First-principles data

When CuGeI₃ (Pm) is calculated with r2SCAN+rVV10, the volume is 32.2 Å³/atom.
When BaY4In3Sn2 (P4/mmm) is calculated with PBE, the volume is 28.8 Å³/atom.
When LaCoSi (P4/nmm) is calculated with r2SCAN, the volume is 20.2 Å³/atom.
We ran r2SCAN+rVV10 on Cs₂TiO₃ (cesium metatitanate) (Cmcm) and found that its volume is 22.9 Å³/atom.
When K₂BeH₄ (P2₁/m) is calculated with r2SCAN+rVV10, the volume is 15.8 Å³/atom.
When Sr₂CeO₄ (distrontium cerium oxide) (Pbam) is calculated with r2SCAN+U, the volume is 16.4 Å³/atom.
When K₃Ir₄Ge₄ (I-43m) is calculated with r2SCAN+rVV10, the volume is 20.6 Å³/atom.
When LaNiIn4 (Cmcm) is calculated with r2SCAN, the volume is 23.0 Å³/atom. Experimentally, it has a volume of 22.78 Å³/atom (diffraction).
We ran r2SCAN on CaRhSi₃ (I4mm) and found that its volume is 17.1 Å³/atom.
We ran LDA on ErNiBi (F-43m) and found that its volume is 20.5 Å³/atom.
We ran r2SCAN on InAsO₄·H₂O (P-1) and found that its volume is 11.0 Å³/atom.
We ran r2SCAN+rVV10 on Bi₂O₂S (bismuth oxysulphide) (Pnnm) and found that its volume is 17.6 Å³/atom.
When ZnGe₅AsF (Imma) is calculated with r2SCAN, the volume is 21.1 Å³/atom.
When CaTiBr₆ (R3) is calculated with rev-vdW-DF2, the volume is 30.6 Å³/atom.
We ran r2SCAN on Ti₄VSn₃ (P-31m) and found that its volume is 18.6 Å³/atom.
We ran vdW-DF3-opt2 on TlBiBrCl₅ (C2/m) and found that its volume is 29.1 Å³/atom.